DFT results

## AsP in R-3m
r2SCAN+rVV10 results
highest phonon frequency: 382 cm-1
mean phonon frequency: 213 cm-1
Debye temperature of the mean phonon frequency: 409 K
widest phonon gap: 91 cm-1
zero point energy: 39.6 meV/atom
isochoric specific heat at 298 K: 0.425 J/(g K)

## rhombohedral IrMnS₃ in R3̄, No. 148, at 300 K
r²SCAN results
cubic forces at classical thermal displacements percent of harmonic: 16
four phonon percent of heat carrying phonons scattering: 4
tunnelling percent of conductivity: 2

## trigonal AlGeO₃ in P3̄1m, No. 162, at 600 K
r²SCAN results
cubic forces at classical thermal displacements percent of harmonic: 18
four phonon percent of heat carrying phonons scattering: 4
tunnelling percent of conductivity: 3

## monoclinic CaO₈SnV₂ in C2/m, No. 12, at 300 K
r²SCAN results
lattice thermal conductivity within one 100 nm grain (a): 2.6 W/(m K)
lattice thermal conductivity within one 100 nm grain (b): 4.6 W/(m K)
lattice thermal conductivity within one 100 nm grain (c): 3.0 W/(m K)

## MgCd3Se4 in P-43m
r2SCAN and r2SCAN+rVV10 results
largest Pockels coefficient: 3.58 pm/V
largest n3r: 49.4 pm/V
largest n3r over the permittivity along the field: 5.60 pm/V
refractive index: 2.398

## YCrOTe2 in C2/m
r²SCAN results
rms displacement along one axis at 0 K (Y): 0.040 Å
rms displacement along one axis at 0 K (Cr): 0.044 Å
rms displacement along one axis at 0 K (O): 0.056 Å
rms displacement along one axis at 0 K (Te): 0.038 Å

## orthorhombic Br₃Cu₂Rb in Cmcm, No. 63, n-type carriers
HSE06 + spin-orbit coupling results
Seebeck coefficient at 900 K (doping 1e+18 per cm³): -491 μV/K
Seebeck coefficient at 900 K (doping 1e+19 per cm³): -295 μV/K
Seebeck coefficient at 900 K (doping 1e+20 per cm³): -123 μV/K

## trigonal Ho₂O₂S in P3̄m1, No. 164, at 600 K
r²SCAN results
lattice thermal conductivity (a): 8.3 W/(m K)
lattice thermal conductivity (b): 8.3 W/(m K)
lattice thermal conductivity (c): 5.5 W/(m K)

## triclinic Bi₂O₁₁Sr₆ in P1, No. 1
r²SCAN results
remark: signs depend on the cell's orientation
electrons' part of the Pockels coefficient (r31): 0.46 pm/V
electrons' part of the Pockels coefficient (r43): 0.61 pm/V
electrons' part of the Pockels coefficient (r32): 0.60 pm/V
electrons' part of the Pockels coefficient (r41): -0.39 pm/V
electrons' part of the Pockels coefficient (r63): -0.40 pm/V
electrons' part of the Pockels coefficient (r22): -0.15 pm/V

## hexagonal B₂Co₃Ho in P6/mmm, No. 191
r²SCAN results
highest phonon frequency: 654 cm-1
mean phonon frequency: 310 cm-1
Debye temperature of the mean phonon frequency: 594 K
widest phonon gap: 40 cm-1
zero point energy: 57.6 meV/atom
isochoric specific heat at 298 K: 0.334 J/(g K)

## monoclinic NaCo(SO₄)F·2H₂O in P2₁/m, No. 11
r2SCAN+U and HSE06 results
strongest infrared line: 3598 cm-1
strongest infrared line's intensity: 1726 km/mol
total infrared intensity: 9786 km/mol
highest polar longitudinal frequency: 3636 cm-1

## double perovskite IrLa₂O₆Zn
r²SCAN results
highest mode slope: 6.0 cm-1/GPa
highest mode Gruneisen parameter: 1.50
least Gruneisen parameter of modes from 50 cm-1: -0.59
bulk modulus: 167 GPa

## trigonal BaO₂Se₂SrZn₂ in P3m1, No. 156
r²SCAN results
remark: signs depend on the cell's orientation
electrons' part of the Pockels coefficient (r33): -1.24 pm/V
electrons' part of the Pockels coefficient (r22): 0.28 pm/V
electrons' part of the Pockels coefficient (r13): 0.03 pm/V
electrons' part of the Pockels coefficient (r51): 0.04 pm/V

## tetragonal Ag₂CuTe₄V in P4̄2m, No. 111
r2SCAN and r2SCAN+rVV10 results
refractive indices for light polarised (across c): 2.946
refractive indices for light polarised (along c): 3.137

## monoclinic IrSiTe in P2₁/c, No. 14, n-type carriers
r2SCAN + spin-orbit coupling results
remark: The undoped crystal's own electrons and holes change the coefficient by 10 μV/K or more up to 10¹⁸ per cm³ at 900 K, and the second set's often at heavier doping and lower temperature too. Those values hang on the gap, and on giving electrons and holes the same relaxation time. r2SCAN usually makes a gap too narrow. HSE06 gives these bands a gap of 1.51 eV
highest power factor over relaxation time (300 K): 25 ×10¹⁰ W/(m K² s)
highest power factor over relaxation time (600 K): 53 ×10¹⁰ W/(m K² s)
highest power factor over relaxation time (900 K): 66 ×10¹⁰ W/(m K² s)

## cubic HgMg₃S₄ in P4̄3m, No. 215, n-type carriers
r2SCAN + spin-orbit coupling results
Seebeck coefficient at 900 K (doping 1e+18 per cm³): -458 μV/K
Seebeck coefficient at 900 K (doping 1e+19 per cm³): -264 μV/K
Seebeck coefficient at 900 K (doping 1e+20 per cm³): -108 μV/K

## monoclinic Co₅O₁₅Sr₆ in C2, No. 5, at 600 K
r2SCAN+U results
median speed (heat carriers along the best direction): 2.7 km/s
median lifetime (heat carriers along the best direction): 0.40 ps

## tetragonal Se₄SiZn₂ in I4̄2m, No. 121
r²SCAN results
strongest Raman line: 139 cm-1
strongest Raman line percent of area: 43
strongest Raman line efficiency: 840 ×10⁻⁹ per cm per sr
total Raman efficiency: 1900 ×10⁻⁹ per cm per sr
mean electronic permittivity: 6.12

## β-MgMoO₄
r²SCAN results
electronic permittivity: 3.17
ionic permittivity: 3.92
refractive index: 1.78
birefringence: 0.029
reflectance below the gap: 0.079
electronic polarisability: 8.04 Å³ per formula unit
experiment: refractive index 1.82 (powder, at 589 nm, least principal value, grain immersion in white light)

## orthorhombic Ag₆SnTe₄ in Fmm2, No. 42
r2SCAN+rVV10 results
rms displacement at 298 K (Ag, a): 0.169 Å
rms displacement at 298 K (Ag, b): 0.190 Å
rms displacement at 298 K (Ag, c): 0.165 Å
rms displacement at 298 K (Sn, a): 0.173 Å
rms displacement at 298 K (Sn, b): 0.131 Å
rms displacement at 298 K (Sn, c): 0.184 Å

## tetragonal Ge₃IrLa in I4mm, No. 107, n-type carriers
r2SCAN + spin-orbit coupling results
remark: The undoped crystal's own electrons and holes change the coefficient by 10 μV/K or more up to 10²¹ per cm³ at 300 K, up to 10²¹ at 600 K and up to 10²¹ at 900 K, and the second set's often at heavier doping and lower temperature too. Those values, of which some even have their sign reversed, hang on the overlap, and on giving electrons and holes the same relaxation time. HSE06 gives these bands no gap
Seebeck coefficient at 900 K (doping 1e+18 per cm³): 4 μV/K
Seebeck coefficient at 900 K (doping 1e+19 per cm³): 4 μV/K
Seebeck coefficient at 900 K (doping 1e+20 per cm³): 4 μV/K
Seebeck coefficient at 900 K (doping 1e+21 per cm³): 2 μV/K

## LiBF4 in P3121, electrons
r2SCAN + spin-orbit coupling results
highest power factor over relaxation time (300 K): 3.5 ×10¹⁰ W/(m K² s)
highest power factor over relaxation time (600 K): 10 ×10¹⁰ W/(m K² s)
highest power factor over relaxation time (900 K): 18 ×10¹⁰ W/(m K² s)

## BaBi2O6 in P-31m
r²SCAN results
energy of formation: -1.50 eV/atom

## tetragonal CaN₂SrZn in I4mm, No. 107, n-type carriers
r2SCAN + spin-orbit coupling results
remark: The undoped crystal's own electrons and holes change the coefficient by 10 μV/K or more up to 10¹⁸ per cm³ at 900 K, and the second set's often at heavier doping and lower temperature too. Those values hang on the gap, and on giving electrons and holes the same relaxation time. r2SCAN usually makes a gap too narrow. HSE06 gives these bands a gap of 1.68 eV
Seebeck coefficient at 300 K (doping 1e+18 per cm³): -621 μV/K
Seebeck coefficient at 300 K (doping 1e+19 per cm³): -428 μV/K
Seebeck coefficient at 300 K (doping 1e+20 per cm³): -256 μV/K
Seebeck coefficient at 300 K (doping 1e+21 per cm³): -104 μV/K